formula & symmetry & functional & r2SCAN gap with SOC [eV] & experiment \\
\hline
Cs$_{2}$Hg$_{3}$F$_{8}$ & C2/m, monoclinic & r2SCAN + SOC & 2.41 & - \\
K2Zn3S4 & Ibam & r2SCAN + SOC & 3.23 & K2Zn3S4 (P2/c): band gap 3.7 eV (powder, diffuse reflectance) \\
RaCuScS$_{3}$ & Cmcm, orthorhombic & r2SCAN + SOC & 1.10 & - \\
LiSrTeBr & R-3m & r2SCAN + SOC & 3.05 & - \\
HgTiO3 & R-3c & r2SCAN + SOC & 1.75 & - \\
CsAuS$_{3}$ & C2/c, monoclinic & r2SCAN + SOC & 2.21 & - \\
Rb2SrV4O12 & P4/nbm & r2SCAN + SOC & 3.19 & - \\
K$_{2}$BaCe$_{3}$O$_{8}$ & R3m, rhombohedral & r2SCAN + SOC & 2.46 & - \\
CrO3 & Ama2 & r2SCAN + SOC & 2.26 & optical gap 2.0 eV \\
Cd$_{3}$GeBr$_{8}$ & R-3m, rhombohedral & r2SCAN + SOC & 2.64 & - \\
Ca$_{6}$Au$_{2}$N$_{3}$Cl & P-3m1, trigonal & r2SCAN + SOC & 0.92 & - \\
Rb$_{3}$K$_{4}$AgF$_{8}$ & C2/m, monoclinic & r2SCAN + SOC & 3.73 & - \\